{"formula": "calcium metagermanate perovskite", "sg": "No. 62", "case": "vanadium-on-Ge substitution, 1-in-8 replacement", "xc": "AM05", "total magnetization of the cell [μB]": 1, "maximum local spin moment [μB]": 0.908}
{"formula": "ordered Zr0.75Ti0.25S2", "sg": "No. 166", "xc": "HSE12s", "calculated direct band gap [eV]": 1.398}
{"formula": "ordered Sc2Si0.5Ge1.5O7", "sg": "No. 166", "xc": "HSE06 hybrid DFT", "median of the optical transition energies [eV]": 10.51}
{"formula": "germanium monosulfide", "sg": "No. 156", "case": "free-standing 2D crystal, 3 layers thick", "xc": "HSE06 hybrid DFT", "remark": "doubtful", "electron affinity [eV]": 5.79, "lab value": "GeS (Pnma): electron affinity 4.11 eV (photoemission ionisation energy minus band gap)"}
{"formula": "Mn2 O8 W1 Zr1", "sg": "No. 65", "case": "(010) surface plane, thickness t = 10.5 Å", "xc": "optB88-vdW", "remark": "not the ground state", "maximum local spin moment [μB]": 3.611}
{"formula": "niobium dicarbide", "sg": "No. 194", "xc": "GGA-PBEsol", "formation energy from the elements [eV atom⁻¹]": 0.68}
{"formula": "Al3 As1 Sb2", "sg": "No. 186", "xc": "GGA-PBEsol", "Debye temperature from elastic constants [K]": 301.6}
{"formula": "Pb1 Se2 Sn1", "sg": "No. 166", "case": "(11-20) surface plane, thickness t = 6.4 Å", "xc": "r2SCAN meta-GGA", "surface energy γ [J/m2]": 0.50}
{"formula": "cubic BaZrO3", "sg": "Pm-3m", "case": "Ir substituting for Zr, 1 in 8", "xc": "r²SCAN+rVV10", "energy of substitution [eV]": 9.06}
{"formula": "Al1 Cu1 Pd2", "sg": "No. 139", "case": "Fe-on-Pd substitution, with 10% iron", "xc": "r2SCAN meta-GGA", "density of electronic states g(E) within roughly 0.4 eV on either side of the Fermi level [states/eV per atom]": 0.334, "spin polarisation near the Fermi level [%]": -24.11, "total magnetization of the cell [μB]": 2.334, "maximum local spin moment [μB]": 2.691}
{"formula": "Ba3 Pd1 Sr2", "sg": "No. 71", "case": "(010) surface plane, thickness t = 9.3 Å", "xc": "HSE06 hybrid DFT", "density of electronic states g(E) within roughly 0.2 eV on either side of the Fermi level [states/eV per atom]": 0.909}
{"formula": "Hf5 Si3", "sg": "No. 162", "case": "Pd-on-Hf substitution (15-fold site), 1-in-30 replacement", "xc": "SevenNet-0 (machine-learned potential)", "energy of substitution [eV]": 0.69}
{"formula": "Cr2 Mn3 V1", "sg": "No. 123", "case": "(101) surface plane, thickness t = 8.0 Å", "xc": "BEEF-vdW", "density of electronic states g(E) within roughly 0.2 eV on either side of the Fermi level [states/eV per atom]": 1.131}
{"formula": "Ba3 Mn1 O9 Ti2", "sg": "No. 164", "case": "neutral interstitial O, calculated in a cell of 45 atoms", "xc": "r2SCAN meta-GGA", "calculated largest eigenvalue gap in the neighborhood of the Fermi level [eV]": 1.772, "calculated energy separation between the highest filled and lowest empty states [eV]": 1.772}
{"formula": "Au4 Sc1 V1", "sg": "No. 123", "xc": "r2SCAN meta-GGA", "V/N [A^3/atom]": 17.5}
{"formula": "Ag1 Al3", "sg": "No. 59", "case": "(010) surface plane, thickness t = 6.0 Å", "xc": "r2SCAN meta-GGA", "vacuum work function [eV]": 4.42}